Ca2Ir2Ni [Immm]; DFT-r2SCAN; cell parameter a 4.377 Å; lattice constant b 4.985 Å; length of lattice vector c 9.052 Å; density 8.799 g/cc; mean nearest-neighbour distance 2.706 Å; shortest interatomic distance 2.456 Å
tistarite (titanium sesquioxide), Hf_{Ti}, substituted fraction x = 1/16; DFT-HSE06 (remark: doubtful: it includes the strain energy of another functional's geometry); substitution energy 0.24 eV
TiZn6 [R-3m]; DFT-r2SCAN; cell parameter a 4.197 Å; length of lattice vector c 20.83 Å; density 6.899 g/cc; mean nearest-neighbour distance 2.533 Å; shortest interatomic distance 2.454 Å
CsFeF4 [Pbcm], Co_{Fe}, with 25% cobalt; DFT-r2SCAN (remark: not the ground state); net spin magnetic moment per cell 19 Bohr magnetons; largest on-site spin moment 4.149 Bohr magnetons
V3As2 [P4/m], Bi_{As} (8-fold site), substituted fraction x = 1/16; DFT-r2SCAN (remark: doubtful); substitution energy 3.02 eV
BaBi2O4 [R-3m], sheet, number of layers: 2; rVV10; VBM depth below vacuum 4.70 eV
TaRu3Co2Al4 [Amm2]; BEEF-vdW; magnetization M 0.01 μB per atom
MgNi5AsP [C2/c]; DFT-HSE06; N(E) within ~0.4 eV of EF 0.381 states/eV per atom; energy relative to the composition-weighted average of MgNi5P2 and MgNi5As2 in their Immm forms 5.463 meV atom⁻¹
dizinc stannate [Cmmm], (110) surface, 14.4 Å thick film; DFT (LDA); γ_surf 0.76 J m-2
antiperovskite Co3PdN; DFT-HSE06 (remark: doubtful: the cells may be in different spin or electronic states, so their differences needn't come from the stated change); largest on-site spin moment 2.002 Bohr magnetons; vs observed: Co3PdN (Pm-3m): ordered moment = 1.2 μB (film, for Co, magnetometry)
CdSnSb2 [I-42d], (110) surface, 9.2 Å thick film; DFT (LDA); electron affinity 4.45 eV
TiPdIn [P63/mmc], (10-10) surface, 4.0 Å film; DFT-HSE06; N(E) within ~0.2 eV of EF 0.872 states/eV per atom
Cu4Au4In [Cm]; PET-MAD-S 1.6 (machine-learned potential); compression modulus 114 GPa
Ta2V3Ni [R-3m], Nb substituting for Ta, 1 in 8; DFT-PBEsol; cell parameter a 4.864 Å; length of lattice vector c 12.38 Å; avg. dopant–NN distance (16 neighbors) 2.925 Å; atomic volume change ΔΩ/Ω0 0.064 %
ordered W0.75Mo0.25S0.75Te1.25 [P1]; r2SCAN+rVV10; cell parameter a 3.390 Å; lattice constant b 5.868 Å; length of lattice vector c 14.15 Å
Cr2Al3 [P4132]; mBEEF (remark: doubtful: it includes the strain energy of another functional's geometry); formation energy per atom -0.02 eV per atom; vs observed: Cr0.4Al0.6 (alloy): formation enthalpy = -3.6 kcal/mol
tetragonal cesium strontium chloride, (100) surface, 11.6 Å thick film; HSE12s (remark: doubtful: it includes the strain energy of another functional's geometry); γ_surf 0.24 J m-2
Ca2YAgSe4 [P2/m]; DFT-r2SCAN; calculated Eg 1.12 eV
Ni3CuAl4 [Pmmm], neutral Ni_{Cu}, 32-atom supercell, elemental reference states; r2SCAN+rVV10; formation energy -0.86 eV
ordered Sc0.4In0.2Ga0.4N [C2/m], (001) surface, 9.9 Å thick film; PET-OMat-S (machine-learned potential); γ_surf 1.61 J m-2
pyrite-type palladium dinitride, neutral V_{Pd}, 48 atoms per supercell; DFT-r2SCAN; average outward relaxation of the first-neighbor shell around the defect 0.097 Å; maximum host-atom displacement 0.106 Å
Y2AuAg3 [P4mm], (110) surface, 7.8 Å thick film; DFT-HSE06 (remark: doubtful: it includes the strain energy of another functional's geometry); γ_surf 1.01 J m-2
Ba2BiTaO6 [C2/m], Li_{Bi}, substituted fraction x = 1/4; HISS; calculated energy gap between occupied and unoccupied states 1.922 eV
PtHg, (110) film, around 8 angstroms thick, outermost mercury swapped out for silver; DFT-HSE06; calculated Eg 0.00 eV